Computed values

Task: estimate the PBEsol result for Al8NiTa2Ti [Fmmm] (Fmmm order with 80% unlike pairs).
Answer: volume per atom 15 Å^3/atom

Task: estimate the r²SCAN+D3(BJ) result for C18H10Cl2O2Se2 [P-1] (at 2 GPa).
Answer: volume per atom 10 Å^3/atom

Task: estimate the PBEsol result for Ag2Ba [P6/mmm].
Answer: volume per atom 28 Å^3/atom
Experiment gives Ag2Ba (Imma) a volume of 28.16 Å³/atom (diffraction).

Task: estimate the PBEsol result for CdMnNbO6Zn [P1] (no spin).
Answer: volume per atom 11 Å^3/atom

Q: What does BEEF-vdW give for BaLuO8P2 [P-3m1] (-1% biaxial strain in the (0001) plane)?
A: The volume per atom is 16 Å^3/atom.

Task: estimate the MS-PBEl result for Al8C2S7O [Cm] (+1.5% biaxial strain in the (010) plane).
Answer: volume per atom 19 Å^3/atom

Q: What does PBEsol give for MgO16P4Pb2Zn [C2/m]?
A: The volume per atom is 12 Å^3/atom.

Q: What does r2SCAN give for BiCl6InRb2 [R3]?
A: The volume per atom is 35 Å^3/atom.

Task: estimate the rVV10 result for C12H8O4S4 [C2221] (-2.4% biaxial strain in the (001) plane).
Answer: volume per atom 10 Å^3/atom
In experiments on unstrained C12H8O4S4 (C2221), the volume is 11.22 Å³/atom (293 K, diffraction).

Q: What does LDA give for CBr4 (tetrabromomethane) [C2/c] (at 8 GPa)?
A: The volume per atom is 20 Å^3/atom.

Task: estimate the r2SCAN result for Hg3MgSeTe3 [P3m1].
Answer: volume per atom 34 Å^3/atom

Q: What does r2SCAN give for Mo3Pt5 [Pmm2]?
A: The volume per atom is 15 Å^3/atom.

Q: What does PBEsol give for GdHO [R-3m] (-1.5% biaxial strain in the (0001) plane)?
A: The volume per atom is 13 Å^3/atom.

Q: What does PET-OMAD-S (machine-learned potential) give for Al2CuNiRu2 [P4mm] (at 20 GPa)?
A: The volume per atom is 11 Å^3/atom.

Q: What does r2SCAN give for CoFeNi3 [R3m] (at 16 GPa)?
A: The volume per atom is 10 Å^3/atom.

Q: What does r2SCAN give for SZr2 [P63/mmc] (at 7.5 GPa)?
A: The volume per atom is 19 Å^3/atom.

Q: What does r2SCAN give for NiRu3W2 [Cm] (-1.2% biaxial strain in the (100) plane)?
A: The volume per atom is 14 Å^3/atom.

Task: estimate the vdW-DF-C09 result for GaRhZr [P-6m2].
Answer: volume per atom 17 Å^3/atom

Task: estimate the CHGNet 0.3.0 (machine-learned potential) result for Ag2Al9Cu4 [C2/m] (+0.75% uniaxial strain along [010]).
Answer: volume per atom 15 Å^3/atom

Q: What does PET-OMAD-S (machine-learned potential) give for Ge2SeSn2Te3 [Cmmm]?
A: The volume per atom is 27 Å^3/atom.

Task: estimate the PBEsol result for CaAuAl [Pnma].
Answer: volume per atom 21 Å^3/atom

Task: estimate the PBEsol result for La2Pt3Ag3 [Amm2] (+2.4% biaxial strain in the (001) plane).
Answer: volume per atom 21 Å^3/atom

Task: estimate the PBEsol result for AgIr2PtW4 [Pmm2].
Answer: volume per atom 15 Å^3/atom

Q: What does WC give for Al3Fe2Mn [Cmmm] (at 8 GPa)?
A: The volume per atom is 11 Å^3/atom.

Q: What does SevenNet-l3i5 (machine-learned potential) give for Cs3RbIr2Cl2Br10 [Pmm2] (at 4 GPa)?
A: The volume per atom is 29 Å^3/atom.

Task: estimate the HISS result for Cu6MgGe [P4/mmm] (remark: doubtful: it relaxed to a cell whose proportions differ from the given one's by over 8%).
Answer: volume per atom 13 Å^3/atom

Q: What does r2SCAN give for La2Pt2Pd4B [I4/mmm] (+2% biaxial strain in the (001) plane)?
A: The volume per atom is 18 Å^3/atom.

Task: estimate the SevenNet-l3i5 (machine-learned potential) result for Li4NiPtSe4 [Cm].
Answer: volume per atom 18 Å^3/atom

Task: estimate the rev-vdW-DF2 result for Se5Ti [Cmcm] (at 0.5 GPa).
Answer: volume per atom 24 Å^3/atom

Q: What does PBEsol give for LaNaO6Zr2 [C2/c]?
A: The volume per atom is 17 Å^3/atom.

Task: estimate the PBEsol result for Ge4NiPt4Ru [Amm2].
Answer: volume per atom 15 Å^3/atom

Q: What does r²SCAN+rVV10 give for GeSe2 (germanium(IV) selenide) [P-3m1]?
A: The volume per atom is 23 Å^3/atom.